Calculated properties

## Ag2CdGeSe2S2 in C2
r²SCAN results
volume: 24.6 Å³ per atom

## Ba1 La1 O6 Ru1 Sr1 in R3, -1.5% axial strain in the [112̄0] direction
HSE results
remark: not the ground state
volume: 15.1 Å³ per atom

## Cd2 Cu4 Ge1 S8 Si1 in Pm
GGA-PBEsol results
longitudinal speed of sound in a polycrystal: 5.163 km/s
transverse speed of sound in a polycrystal: 2.564 km/s
elastic Debye temperature: 321.1 K

## NaBaTeF in P4/nmm
N12 results
mean electron effective mass: 0.32 electron masses

## Al2 Si1 in P4/nmm, using the Mg₂Si cell parameters
LAK results
density of states within about 0.2 eV of the Fermi level: 0.462 states/eV per atom

## α-Ti, -2% axial strain in the [0001] direction
GFN1-xTB (tight binding) results
volume: 18.1 Å³ per atom
measured: unstrained Ti (P63/mmc): volume = 17.66 Å³/atom (diffraction)

## Ag1 As2 Ga3 Se2 in P4̄m2
GGA-PBEsol results
shear modulus (Hill average): 26.98 GPa
Young's modulus (Hill average): 70.92 GPa
elastic constant C11: 107.4 GPa
elastic constant C12: 30.54 GPa
elastic constant C13: 50.81 GPa
elastic constant C33: 93.51 GPa

## ordered GaP₀.₈₇₅As₀.₁₂₅ in F4̄3m
r²SCAN results
calculated smallest direct gap: 1.727 eV

## Cl2 Fr2 I4 Mn1 in I4/mmm
HISS results
remark: doubtful: the run may have ended in a false, metastable or unconverged electronic or spin state
calculated band gap: 0.00 eV

## Ca1 Mn2 P2 in P3̄m1, +0.75% axial strain in the [0001] direction
SevenNet-l3i5 (machine-learned potential) results
energy relative to the unstrained cell: 0.274 meV/atom
uniaxial stress, positive in tension: 0.681 GPa

## Li2 Pb1 Te3 in Imm2
HSE results
formation energy: -0.58 eV per atom

## Al1 C2 In1 La6 in Fm3̄m
SevenNet-0 (machine-learned potential) results
remark: doubtful: the cell and its end members may not have kept one structure
energy of mixing from La3AlC and La3InC in the Pm-3m structure: -1.473 meV/atom

## Au1 Ba1 Sn1 in P6₃/mmc, +0.75% (112̄0) biaxial strain
TASK results
calculated band gap: 0.00 eV

## ordered MgS₀.₄Te₀.₆ in I4̄m2
MACE-MPA-0 (machine-learned potential) results
formation energy: -1.08 eV per atom

## Al4 Nb1 Sc1 in F4̄3m
r²SCAN results
lowest optical phonon at the zone centre (negative if imaginary): 149.3 cm⁻¹

## Br1 Fr1 I2 Na2 in Cm
r²SCAN results
mean distance from the Na site to its 6 nearest neighbours: 3.213 Å

## HfTaNbCu in F-43m
LDA results
volume: 16.4 Å³ per atom

## Ga1 I6 In2 Na1 in R3̄
PET-MAD-S 1.6 (machine-learned potential) results
lowest optical phonon at the zone centre (negative if imaginary): 31.69 cm⁻¹

## Be1 Cd4 Se2 Te3 in Cm
r2SCAN+rVV10 results
hole mass (harmonic mean over directions): 0.281 m_e

## HfGeO4 in Cmmm, +2% biaxial strain in the (001) plane
HSE results
calculated band gap: 3.30 eV

## InGaAlAs3 in P3m1, +3% uniaxial strain along [0001]
PET-MAD-S 1.6+D3(BJ) (machine-learned potential) results
volume: 24.7 Å³ per atom

## Hf4GeSi in I422
SG4 results
density of states within about 0.4 eV of the Fermi level: 0.474 states/eV per atom

## Pb1 S2 Zn1 in R3̄m
GGA-PBEsol results
formation energy: -0.51 eV per atom

## O1 Zn1 in I4cm, -4.5% biaxial (110) strain at constant perpendicular cell length
r²SCAN results
calculated band gap: 1.49 eV
measured: unstrained O1 Zn1 (phase not stated): band gap = 3.37 eV (direct, bulk, approximate)

## Ru3CuAl2 in P3m1
PET-OMAD-S (machine-learned potential) results
lowest optical phonon at the zone centre (negative if imaginary): 60.84 cm⁻¹

## C1 Cl1 N1 in Pmmn
r2SCAN+D3(BJ) results
remark: without LO-TO splitting
highest zone-center phonon frequency: 2265 cm⁻¹
measured: highest zone-centre phonon = 2210 cm⁻¹ (polycrystal, 78 K, Raman)

## ordered Na₀.₅Li₁.₅Te in P4̄m2
GGA-PBEsol results
elastic Debye temperature: 236.1 K

## Li5 P1 S1 in P4/mmm
GGA-PBEsol results
volume: 13.9 Å³ per atom

## Al3 Au1 Cu2 Sc2 Zr1 in Amm2
HSE results
density of states within about 0.2 eV of the Fermi level: 0.484 states/eV per atom

## BaZrN2 in P4/nmm
PBEsol on HSE06 bands + SOC results
electron mobility at 300 K (mean over directions): 82.58 cm²/(V s)
electron mobility at 300 K (in the basal plane): 123.8 cm²/(V s)
electron mobility at 300 K (along c): 0.112 cm²/(V s)
hole mobility at 300 K (mean over directions): 45.48 cm²/(V s)
hole mobility at 300 K (in the basal plane): 61.67 cm²/(V s)
hole mobility at 300 K (along c): 13.09 cm²/(V s)

## Cs1 Ir1 S2 in R3̄m
TPSS results
mean Fermi velocity: 2.626 10⁵ m/s

## Al2 O5 Si1 in Cmcm
PBEsol+U results
calculated smallest direct gap: 5.696 eV
measured: Al2 O5 Si1 (Pnma): band gap = 9.1 eV (single crystal, XPS valence edge plus core-level electron energy loss onset)